DFT results

Calculations on ordered AlP<sub>0.25</sub>As<sub>0.75</sub> (Amm2) with r2SCAN meta-GGA (remark: without LO-TO splitting) yield a top optical phonon of 404 cm⁻¹.
With WC, we obtain for BaSr<sub>5</sub>SSe<sub>3</sub>Te<sub>2</sub> (Cm) (remark: doubtful: it includes the strain energy of another functional's geometry) an energy of formation of -1.96 eV per atom.
With rVV10, we obtain for Zr<sub>3</sub>STe<sub>5</sub> (P3m1) an energy of formation of -0.98 eV per atom.
Calculations on CaMg2P2 (P-3m1) with DFT (PBEsol) yield a lowest optical phonon at the zone centre (negative if imaginary) of 164.8 cm⁻¹, a mean electronic relative permittivity of 8.172, a mean lattice thermal conductivity at 300 K of 7.642 W/(m K), a lattice thermal conductivity across the c axis at 300 K of 7.715 W/(m K), a lattice thermal conductivity along the c axis at 300 K of 7.497 W/(m K) and a mean lattice thermal conductivity at 300 K with a single isotope of each element of 7.831 W/(m K).
With PET-OMat-S (machine-learned potential), we obtain for MgMn<sub>2</sub>P<sub>2</sub> (P-3m1) an elastic constant C44 of 37.77 GPa, a Poisson's ratio (Hill average) of 0.398, a longitudinal speed of sound in a polycrystal of 5.494 km/s, a transverse speed of sound in a polycrystal of 2.264 km/s and an elastic Debye temperature of 306.8 K.
Calculations on SnGeSi<sub>4</sub> (I-4m2) (biaxially strained by -0.75% in the (001) plane) with DFT (PBEsol) yield an energy relative to the unstrained cell of 1.160 meV/atom and a mean in-plane stress, positive in tension of -1.062 GPa.
Calculations on Ga6AlAsSb6 (Imm2) (-1% uniaxial strain along [100]) with HSE06 hybrid DFT yield a lowest optical phonon at the zone centre (negative if imaginary) of 41.22 cm⁻¹.
With r2SCAN meta-GGA, we obtain for monoclinic HfO<sub>2</sub> (P2<sub>1</sub>/c) (external pressure of 4 GPa) a volume of 11.3 Å³ per atom. In the lab, HfO2 (P21/c) at ambient pressure shows a volume of 11.53 Å³/atom (diffraction).